Calculated properties

crystal	symmetry	case	method	remark	result	lab value
PdTl2	I4/mcm	(110) surface	RPBE	relaxed again to a volume 9% larger than its try's	Ead of C using RPBE 4.179 eV; RPBE Ead(CH3) 1.53 eV; RPBE adsorption energy of C relative to that of CH3 2.65 eV	-
Ni2GeO4	Fd-3m, No. 227	-	a learned potential, quasi-harmonic to first order, on a structure that the potential relaxed and DFT didn't	-	direction-averaged linear CTE at room temperature (MLIP) 5.6 ppm/K; mean linear thermal expansion coefficient from 300 to 1000 K predicted by a machine-learning potential 7.1 ppm/K; average Grüneisen parameter at room temperature from a machine-learning potential 1.14; constant-volume temperature derivative of pressure at room temperature from a machine-learned force field 3.51 MPa/K; MLIP-predicted coefficient of thermal expansion αa at room temperature 5.6 ppm/K; MLIP-predicted axial thermal expansion coefficient αb at room temperature 5.6 ppm/K	-
MnRhAl2	I4/mmm, No. 139	-	r2SCAN+rVV10	-	average volume per atom 13.5 Å^3/atom	-
BaGdCuSe3	Cmcm, No. 63	-	HSE	-	calculated electronic band gap 1.77 eV	band gap 1.96 eV (diffuse reflectance)
K2BrCl	R-3m	-	HSE	-	calculated electronic band gap 5.86 eV	-
La4ZrN4	C2/m	rich: N	r²SCAN	-	surface energy of the easiest face's energetically favored termination at the upper limit of the N chemical potential 0.57 J m-2; N-rich-limit work function ϕ of the energetically favoured termination of the easiest-to-form face 2.49 eV	-
Gd2SeBr2	R-3m, No. 166	-	HSE	-	calculated electronic band gap 0.00 eV	-
Sc4Pd3In	Im-3m	(110) surface, slab: large	the study of adsorption in BEEF-vdW (on RPBE's structures)	-	BEEF-vdW ensemble spread of the H* binding energy 0.11 eV; BEEF-vdW ensemble spread of the O* binding energy 0.31 eV; Bayesian error estimate (BEEF-vdW) for the difference in hydrogen and oxygen adsorption energies 0.21 eV	-
Pb6SiO8	F-43m	-	r²SCAN	-	calculated electronic band gap 2.61 eV	-
FeVSbO6	P4_2nm, No. 102	-	HSE	-	calculated direct band gap 3.11 eV; calculated density 5.69 g/cm3; energy above the lowest-energy combination of other phases 13 meV/atom	-
chalcopyrite MgGeAs2	-	carriers: electrons	PBEsol, with HSE06's band energies	-	percentage of n-type resistivity due to acoustic-phonon scattering, rounded to the nearest 5% 5 %; HSE06 electron DOS effective mass 0.11 m_0	-
V5C2(0 0 1)	C2/m, No. 12	-	r²SCAN	-	surface energy σ 3.03 J m-2	-